Calculated properties

rock-salt ZnO (Fm-3m), -0.8% biaxial strain in the (001) plane | DFT (PBEsol) | strain-induced change in total energy 1.014 meV/atom | average in-plane stress (σxx + σyy)/2 (tensile > 0) -1.958 GPa
La4Mn3NiSi4 (Pmm2, no. 25) | PW91 | net magnetic moment μ 0.3 μB per atom
Ga2AlAs3 (P3m1, no. 156), with the lattice vectors of Ga2AlP3 | HSE06@PBE | calculated bandgap 1.7 eV
CoAg2Al5 (P-3m1, no. 164), uniaxial strain ∥ [0001]: +1.6% | vdW-DF-cx | net magnetic moment μ 0.1 μB per atom
zinc sulfide (P63/mmc, no. 194) | DFT (PBEsol) | ΔE relative to P63mc 293.9 meV/atom
trigonal tellurium (P3121, no. 152) | DFT (LDA) (remark: without LO-TO splitting) | highest Γ-point phonon frequency 126 cm^-1; vs experimental value: highest zone-centre phonon = 141 cm⁻¹ (Raman at room temperature)
TiW2NbO8 (Pmmm, no. 47) | DFT (PBE) (remark: doubtful: it includes the strain energy of another functional's geometry) | formation energy per atom -2.2 eV per atom
GeSi7C8 (P3m1, no. 156) | DFT (PBE) | harmonic mean of the directional hole effective masses 0.631 m0